Computed values

| Crystal | Symmetry | System | Method | Result | experimental value |
|---|---|---|---|---|---|
| ordered Sc$_{0.25}$Al$_{0.75}$N | Amm2 | -0.8% uniaxial strain along [010] | r²SCAN | computed lowest direct bandgap 3.702 eV | - |
| Be4CdTe5 | I-4m2 | -1.6% uniaxial strain along [001] | HSE | computed lowest direct bandgap 2.408 eV; E(ε) − E(0) 1.369 meV per atom; uniaxial stress σ (positive in tension) -1.098 GPa | - |
| ordered In$_{0.25}$Ga$_{0.75}$N | Pmm2 | - | DD-r2SCANH | computed lowest direct bandgap 2.387 eV | In0.25Ga0.75N (alloy, wurtzite, P63mc): band gap 2.71 eV (film, spectroscopic ellipsometry) |
| LaBiO$_2$Se | P2$_1$/m | +3% uniaxial strain along [001], other dimensions held | HSE | computed lowest direct bandgap 3.272 eV | - |
| Nb2FePtSn2 | I-42d | +3% biaxial strain in the (100) plane, other dimensions held | r2SCANh | computed lowest direct bandgap 1.314 eV; E(ε) − E(0) 39.90 meV per atom; avg. in-plane stress (+ = tension) 10.62 GPa | - |
| BaSiS$_3$ | C2/m | on the lattice of BaSiSe3 | HSE | computed lowest direct bandgap 4.196 eV | - |
| CN$_6$O | Pnma | - | B3LYP | computed lowest direct bandgap 5.324 eV | - |
| Sc2CuAgSn2S6 | Cm | +2% uniaxial strain along [100], other dimensions held | CAM-B3LYP | computed lowest direct bandgap 4.845 eV | - |
| NaCaAt3 | P63/mmc | at 1 GPa | MVS | computed lowest direct bandgap 2.925 eV | - |
| Ag$_2$InAlSe$_4$ | I$\bar{4}$ | - | HSE | computed lowest direct bandgap 1.621 eV | - |
| YSc$_2$AlN$_4$ | R$\bar{3}$m | -1.6% biaxial strain in the (10-10) plane | M06-SX | computed lowest direct bandgap 2.577 eV | - |
| Be2SSe | P-4m2 | at 8 GPa | GLLB-SC | computed lowest direct bandgap 4.004 eV | - |